Simulation summary

Measurements on TiSe2 (P-3m1) find a volume of 21.80 Å³/atom (diffraction). Calculations on 1T-titanium(IV) selenide with r2SCAN+D3(BJ) yield a cell volume per atom of 21.8 A^3/atom.
Calculations on YFAt2 (Cm) with r2SCAN+rVV10 yield a cell volume per atom of 29.6 A^3/atom.
With HSE06, we obtain for Mg2 Pd2 Sc1 (#164) a cell volume per atom of 19.6 A^3/atom.
With HSE06, we obtain for Ba2ZnPb (Fm-3m) a cell volume per atom of 37.8 A^3/atom.
Experimentally, CuO (C2/c) has a volume of 10.11 Å³/atom (diffraction). With MS-B86bl, we obtain for CuO (P42/mmc) a cell volume per atom of 11.1 A^3/atom.
With PBEsol, we obtain for Mo3 Ti1 (#71) a cell volume per atom of 15.3 A^3/atom.
With Stillinger-Weber (force field), we obtain for ordered Cd₀.₇₅Hg₀.₂₅Te (#160) a cell volume per atom of 33.9 A^3/atom.
Calculations on Hf1 S1 Se1 (#156) ((0001) biaxial strain, ε = -2.4%) with r2SCAN+D3(BJ) yield a cell volume per atom of 22.9 A^3/atom.